Simulation summary

Q: What does phonons at Γ and the response to a field (r2SCAN+rVV10) give for FeAsTe [P21/c]?
A: The zero-frequency dielectric constant ε(0) given to AMSET is 30.4 and the effective POP energy is 39 meV.

Task: estimate the Meep, on r2SCAN with the gap of HSE06 result for zinc rhodate (ZnRh2O4) [#227].
Answer: wire-grid polarizer extinction ratio at 248 nm 21.7 dB and wire grid polarizer transmission (248 nm) 50 %

Task: estimate the r2SCAN, for the best-conducting or the mean polarisation result for La2GeSi2 [#63] (remark: above a zero of ε1 at 0.92 eV that is too damped to count).
Answer: energy of the first plasmon for the polarisation of highest conductivity or averaged over polarisations 14.26 eV

Task: estimate the DFT-r2SCAN result for a (10-11)-oriented surface of ScHf5 intermetallic [#189].
Answer: surface energy σ 2.1 J/m2

Task: estimate the DFT-HSE06 result for strontium tantalum vanadium oxide (Sr2TaVO6) [#87] (remark: without scattering by spins).
Answer: aa component of the lattice thermal conductivity tensor at 300 K (phonon Boltzmann equation, DFT-HSE06) 4.31 W/m·K, HSE06-BTE κl ∥ b at 300 K 4.31 W/m·K, lattice thermal conductivity along the c axis at 300 K (BTE, HSE06) 5.31 W/m·K, mean phonon thermal conductivity κph at 300 K for isotopically pure material (Boltzmann transport, HSE06) 4.65 W/m·K and lattice contribution to the thermal conductivity at 300 K, maximum over all directions (Boltzmann transport, HSE06) 5.31 W/m·K

Q: What does r2SCAN+rVV10 give for yttrium platinum silicide (YPt2Si2) [#139]?
A: The cell volume per atom is 17 A^3/atom.

Q: What does r2SCANh give for thortveitite-type magnesium diarsenate?
A: The cell volume per atom is 12 A^3/atom.
In the lab, it shows a volume of 11.77 Å³/atom (diffraction).

Q: What does DFT-r2SCAN give for the (10-17) surface of La2PSe [R-3m]?
A: The vacuum work function is 2.8 eV.

Q: What does Meep, on r2SCAN+rVV10 with the gap of HSE06 give for Hf3PSe3 [I4132]?
A: The wire-grid polarizer extinction ratio at 193 nm is 28.7 dB and the wire grid polarizer transmission (193 nm) is 28 %.

Task: estimate the r2SCAN+U result for strontium copper magnesium oxide (SrCuMg14O16) [#47].
Answer: G 112 GPa and Young's modulus E 270 GPa

Q: What does DFT-r2SCAN give for a (210)-oriented surface of Nb8Os intermetallic [#139]?
A: The surface energy σ is 2.7 J/m2.

Q: What does DFT-r2SCAN give for the (11-1) surface of Mg2Si2SbP3 [C2]?
A: The surface energy σ is 0.8 J/m2.

Q: What does Boltzmann equation in r2SCAN give for wurtzite-derived orthorhombic zinc tin nitride [#33]?
A: The wave-like tunneling fraction of the lattice thermal conductivity at 300 K from the Boltzmann transport equation with r2SCAN is 0.48 %, the highest-to-lowest directional ratio of lattice thermal conductivity κl at 300 K obtained by solving the BTE with r2SCAN force constants is 1.05, the smallest principal value of the lattice thermal conductivity tensor at 300 K from the Boltzmann transport equation with r²SCAN is 43.50 W/m·K, the mean relative spectral width of the phonon modes at 300 K from Boltzmann transport theory at the r²SCAN level is 0.41 % and the average κL at 300 K (BTE, r2SCAN) is 44.24 W/m·K.

Task: estimate the G0W0@r2SCAN (with r2SCAN's spin-orbit coupling added) result for SrCaSn [Pnma].
Answer: calculated direct QP gap (G₀W₀+SOC) 0.81 eV and calculated energy of the minimum direct gap above Eg in G₀W₀ with SO coupling 0.00 eV

Task: estimate the r2SCAN+U result for CuNiF6 [R-3].
Answer: highest Γ-point phonon frequency without LO–TO splitting 583 cm^-1, relative contribution of the strongest band to the total infrared intensity 30 %, IR intensity of the strongest mode 822 km/mol per formula unit and ΣI_IR/V (all modes) 31.94 km/mol per Å³

Task: estimate the DFT-r2SCAN result for a (041)-oriented surface of Pr2Pt4Al3 intermetallic [#64].
Answer: vacuum work function 3.6 eV

Q: What does DFT-r2SCAN give for lutetium copper silicide (Lu3Cu4Si4) [#71]?
A: The average interband ε2 from 800 to 2500 nm is 19.6, the spectrally averaged (700–1350 nm) volume-normalised absorption of a small nanosphere in water is 5.2 μm² per μm³ and the spectrally averaged (400–700 nm) volume-normalised absorption of a small nanosphere in water is 11.6 μm² per μm³.

Task: estimate the HSEsol result for Ba2AsCl [#141].
Answer: net magnetic moment μ 0.0 μB/atom

Q: What does DFT-r2SCAN give for potassium manganese telluride (K2MnTe2) [#72]?
A: The cell volume per atom is 36 A^3/atom.
In experiments on it, the volume is 36.25 Å³/atom (diffraction).

Task: estimate the DFT-HSE06 result for kesterite Ag2ZnGeS4 (temperature: 300).
Answer: lattice thermal conductivity along the c axis at 300 K (BTE, HSE06) 1.03 W/m·K

Q: What does DFT-HSE06 give for Ba2Cu3O5 [Cmmm] (remark: without scattering by spins)?
A: The aa component of the lattice thermal conductivity tensor at 300 K (phonon Boltzmann equation, DFT-HSE06) is 6.73 W/m·K, the HSE06-BTE κl ∥ b at 300 K is 5.07 W/m·K, the lattice thermal conductivity along the c axis at 300 K (BTE, HSE06) is 3.15 W/m·K, the mean phonon thermal conductivity κph at 300 K for isotopically pure material (Boltzmann transport, HSE06) is 5.00 W/m·K and the lattice contribution to the thermal conductivity at 300 K, maximum over all directions (Boltzmann transport, HSE06) is 6.73 W/m·K.

Task: estimate the r2SCANh, of the electrons alone, at long wavelengths result for copper scandium sulfide (CuScS2) [#156].
Answer: birefringence magnitude 0.018 and n 2.851

Q: What does r2SCAN+rVV10 give for lithium lead holmium selenide (LiPbHoSe3) [#62]?
A: The cell volume per atom is 24 A^3/atom.

Q: What does DFT-r2SCAN give for In5SnSb3Te [#1]?
A: The cell volume per atom is 36 A^3/atom.